We ran PET-OMat-S (machine-learned potential) on Al in Fm-3m and found that its volume is 16.4 Å³/atom. When it is measured, the volume is 16.60 Å³/atom (diffraction). When sulfur at the nitrogen position (S_N) (site 1 of 2) in phenacite-type Ge3N4 (1/16 substitution) is calculated with LDA (remark: doubtful), the net spin moment of the cell is 0.000 μB and the largest spin moment on one atom is 0.000 μB. When the (11-20) surface of BaSn5 in P6/mmm (8.0 Å film) is calculated with PET-OMAD-S (machine-learned potential), the surface energy is 0.46 J/m2. When TaTi2Si3C6 in P3m1 is calculated with PBEsol, the formation energy is -0.11 eV/atom. We ran PBE+D3(BJ) on a free-standing 2D crystal of ordered Sn0.5Ge0.5C and found that its electron affinity is 3.16 eV. When a free-standing 2D crystal of TlGaSSe is calculated with r²SCAN+rVV10, the calculated widest gap near the Fermi level is 0.735 eV and the calculated gap between filled and empty levels is 0.735 eV. We ran PBE on Hg substituting for In in Mo6InAs in Pm-3 (1 in 4) and found that its density of states within about 0.4 eV of the Fermi level is 0.524 states/eV per atom. When ordered Mg0.2Zn0.8Te in Cm is calculated with r²SCAN, the lattice constant a is 7.561 Å, the lattice constant b is 4.366 Å and the lattice constant c is 18.09 Å. We ran LDA on the (10-10) surface plane of delta′-NbN in P63/mmc (7.7 Å thick) and found that its work function is 3.32 eV. In the lab, NbN (phase not stated) shows a work function of 3.92 eV. When ordered AgBr0.5Cl0.5 in P4/mmm is calculated with GFN1-xTB (tight binding), the energy of mixing from AgBr and AgCl in the Fm-3m structure is -3.246 meV/atom. When tantalum at the titanium position (Ta_Ti) (site 1 of 2) in ordered Hf0.25Ti0.75O2 in P2/m (1/6 substitution) is calculated with PBEsol (remark: doubtful: the moment doesn't fit the electron count, so bands are partly filled on this k-mesh), the net spin moment of the cell is 0.587 μB and the largest spin moment on one atom is 0.146 μB. We ran PBEsol on iron at the gallium position (Fe_Ga) (site 3 of 3) in ordered In0.25Ga0.75N in P3m1 (1/12 substitution) and found that its lattice constant a is 3.266 Å, its lattice constant c is 10.71 Å, its mean distance from the doped site to its 4 nearest neighbours is 1.968 Å and its change in volume per atom is 0.095 %. We ran PET-MAD-S 1.6 (machine-learned potential) on bismuth at the selenium position (Bi_Se) (site 2 of 6) in ordered TaSe1.5Te0.5 in P3m1 (1/18 substitution) (remark: doubtful: it includes the strain energy of another functional's geometry) and found that its substitution energy is 1.96 eV. When cubic BaTiO3 in Pm-3m is calculated with PW91, the volume is 13.0 Å³/atom. In experiments on it, the volume is 12.87 Å³/atom (diffraction). When a sheet of NbWS4 in Cm (1 layer) is calculated with LDA, the work function is 6.17 eV. When a free-standing 2D crystal of ordered W0.5Mo0.5Te2 in Pmma (3-layer) is calculated with HSE06, the calculated smallest direct gap is 1.394 eV. We ran MACE-MPA-0 (machine-learned potential) on a neutral Li vacancy (next to 8 Li) in Li3Pb in Fm-3m (32-atom cell, Pb-rich) and found that its formation energy is 0.54 eV. When the (101) surface plane of TiV4Si3 in I4/mcm (6.3 Å thick) is calculated with r²SCAN, the work function is 4.07 eV. When the (110) surface of CuAl3 in P4/mmm (5.9 Å film) is calculated with PBE (remark: doubtful: the k-mesh, or the interpolation on it, may be too coarse), the density of states within about 0.2 eV of the Fermi level is 0.455 states/eV per atom. When aluminum at the platinum position (Al_Pt) (site 3 of 3) in Co4Pt3Pd in Pmmm (8.33% Al doping) is calculated with PBEsol, the lattice constant a is 2.637 Å, the lattice constant b is 5.283 Å, the lattice constant c is 7.341 Å, the mean distance from the doped site to its 12 nearest neighbours is 2.611 Å and the change in volume per atom is -0.466 %. When a (100) surface slab of ZrO2 (~8 Å thick, outermost O replaced by S) is calculated with HSE06@PBE, the ionization potential is 7.17 eV. When antimony at the selenium position (Sb_Se) (site 3 of 4) in Hf2ZrS2Se4 in P3m1 (1/16 substitution) is calculated with LAK (remark: doubtful: it includes the strain energy of another functional's geometry), the substitution energy is 3.07 eV. When Si3Ge2Sn in P3m1 is calculated with PET-OMat-S (machine-learned potential), the lowest optical phonon at the zone centre (negative if imaginary) is 57.11 cm⁻¹. We ran PBEsol on a free-standing 2D crystal of SnGeSb4Te6Se2 and found that its formation energy is -0.14 eV/atom.